Calculated properties

* TiNi2Al (space group P4/mmm): DFT-r2SCAN DOS within ~0.2 eV of EF 0.772 states/eV per atom, Fermi velocity averaged over the Fermi surface 3.550 10⁵ m/s, ħω_p (directional average) 4.966 eV, unscreened plasma energy in the basal plane 4.819 eV, ħω_p,c 5.247 eV, mean ρ0 × λ over crystal directions 8.420 10⁻¹⁶ Ω m²
* FeNiP (space group P-62m): AM05+SOC DOS within ~0.2 eV of EF 0.716 states/eV per atom, largest atomic spin magnetic moment 1.430 μB, largest orbital moment magnitude on any atom 0.029 μB
* Mo4Cu (space group I4/m), on the lattice of Mo4Ag: HISS DOS within ~0.2 eV of EF 0.638 states/eV per atom
* MgNi4Sb (space group C2/m): DFT-r2SCAN DOS within ~0.2 eV of EF 0.668 states/eV per atom
* Ba2LiO6Ru (space group Fm-3m): DFT-HSE06 DOS within ~0.2 eV of EF 0.485 states/eV per atom
* Pt4NbV3 (space group I4/mmm): DFT-PBEsol DOS within ~0.2 eV of EF 0.661 states/eV per atom
* α-iron disilicide, uniaxially strained by +1% along [001]: rVV10 DOS within ~0.2 eV of EF 0.439 states/eV per atom, Fermi velocity averaged over the Fermi surface 2.386 10⁵ m/s, elastic strain energy 1.500 meV/atom, longitudinal stress in uniaxial tension (+) or compression (−) 3.766 GPa
* C2Si3 (space group Cm), -1.6% isotropic strain within the (001) plane: DFT (LDA) DOS within ~0.2 eV of EF 0.143 states/eV per atom
* AuGaMn (space group P63/mmc): DFT-PBEsol DOS within ~0.2 eV of EF 0.571 states/eV per atom, spin polarisation in the vicinity of the Fermi level -44.69 %, largest atomic spin magnetic moment 3.548 μB
* Mo2N4TaW (space group P-3m1), 3 GPa: DFT-PBEsol DOS within ~0.2 eV of EF 0.329 states/eV per atom
* Mg2Pd3Sc (space group P4/mmm), uniaxially strained by +3% along [110]: DFT-r2SCAN DOS within ~0.2 eV of EF 0.405 states/eV per atom, longitudinal stress in uniaxial tension (+) or compression (−) 3.101 GPa
* CuAlSn2O6 (space group R3), at 8 GPa: DFT (LDA) DOS within ~0.2 eV of EF 0.628 states/eV per atom
* Cl2CoO2Sr2 (space group I4/mmm): PBEsol+SOC DOS within ~0.2 eV of EF 0.473 states/eV per atom, largest atomic spin magnetic moment 2.087 μB, largest orbital moment magnitude on any atom 0.105 μB
* CuGaPt2 (space group Fm-3m): HSEsol DOS within ~0.2 eV of EF 0.384 states/eV per atom, Fermi velocity averaged over the Fermi surface 7.465 10⁵ m/s
* La3Zn2 (space group Immm): SG4 DOS within ~0.2 eV of EF 1.192 states/eV per atom
* Ca122 (space group P-3m1): rev-vdW-DF2 (remark: not the ground state) DOS within ~0.2 eV of EF 0.750 states/eV per atom, spin polarisation in the vicinity of the Fermi level -35.63 %, largest atomic spin magnetic moment 2.418 μB; vs experimental value: CaFe2As2 (orthorhombic low-temperature phase, Fmmm): ordered moment = 0.8 μB (single crystal, for Fe, neutron diffraction)
* MgPSe (space group Pmn21): DFT (LDA) DOS within ~0.2 eV of EF 0.357 states/eV per atom
* Pt2SnSrZn (space group I-4m2): optB88-vdW DOS within ~0.2 eV of EF 0.453 states/eV per atom
* NiTa (space group P4/nmm): DFT-HSE06 DOS within ~0.2 eV of EF 0.406 states/eV per atom, Fermi velocity averaged over the Fermi surface 5.302 10⁵ m/s
* Si3Ti2V (space group Amm2), 12 GPa: DFT-PBEsol DOS within ~0.2 eV of EF 0.601 states/eV per atom
* BaSi2 (space group P6/mmm), +1% uniaxial strain along [11-20]: PBEsol+SOC DOS within ~0.2 eV of EF 0.599 states/eV per atom, Fermi velocity averaged over the Fermi surface 5.595 10⁵ m/s
* AgIrRu2 (space group Pmmm): DFT-r2SCAN DOS within ~0.2 eV of EF 1.085 states/eV per atom, Fermi velocity averaged over the Fermi surface 3.592 10⁵ m/s, ħω_p (directional average) 6.054 eV, mean ρ0 × λ over crystal directions 6.651 10⁻¹⁶ Ω m²
* Ag3Pt (space group Pm-3m): HSEsol DOS within ~0.2 eV of EF 0.272 states/eV per atom, Fermi velocity averaged over the Fermi surface 10.35 10⁵ m/s
* orthorhombic OsB2 (space group Pmmn), +2% biaxial strain in the (001) plane: rev-vdW-DF2 DOS within ~0.2 eV of EF 0.216 states/eV per atom
* CoLa2MnSi6 (space group Amm2), -0.75% isotropic strain within the (001) plane: MGGAC DOS within ~0.2 eV of EF 0.409 states/eV per atom
* Ag2LaZn (space group R-3m): DFT-r2SCAN DOS within ~0.2 eV of EF 0.712 states/eV per atom, Fermi velocity averaged over the Fermi surface 5.009 10⁵ m/s, polycrystalline shear modulus in the Voigt-Reuss-Hill approximation 22.67 GPa, Hill-averaged Young's modulus 61.07 GPa, elastic stiffness c11 111.8 GPa, elastic stiffness c12 61.16 GPa
* Ga3TiV2 (space group Cmmm), uniaxially strained by +2.4% along [010]: r2SCAN+SOC DOS within ~0.2 eV of EF 0.488 states/eV per atom, elastic strain energy 2.790 meV/atom, longitudinal stress in uniaxial tension (+) or compression (−) 2.732 GPa
* PdSbSr (space group P-6m2), uniaxially strained by +1% along [1-100]: r2SCAN-L DOS within ~0.2 eV of EF 0.537 states/eV per atom, Fermi velocity averaged over the Fermi surface 5.678 10⁵ m/s, elastic strain energy 0.764 meV/atom, longitudinal stress in uniaxial tension (+) or compression (−) 0.825 GPa
* SiTeY2 (space group I41/amd): DFT (LDA) DOS within ~0.2 eV of EF 0.211 states/eV per atom
* AlCaGa3 (space group I4mm), 8 GPa: r2SCAN-L DOS within ~0.2 eV of EF 0.176 states/eV per atom
* CsCl-type RuTi, uniaxially strained by -1.5% along [111]: DFT-PBEsol DOS within ~0.2 eV of EF 0.252 states/eV per atom, Fermi velocity averaged over the Fermi surface 7.370 10⁵ m/s, elastic strain energy 2.468 meV/atom, longitudinal stress in uniaxial tension (+) or compression (−) -3.802 GPa
* InIrRhTi (space group I-4m2), -0.5% isotropic strain within the (001) plane: SCAN+rVV10 DOS within ~0.2 eV of EF 0.270 states/eV per atom, Fermi velocity averaged over the Fermi surface 7.023 10⁵ m/s, elastic strain energy 0.977 meV/atom, mean biaxial stress (tension positive) -1.515 GPa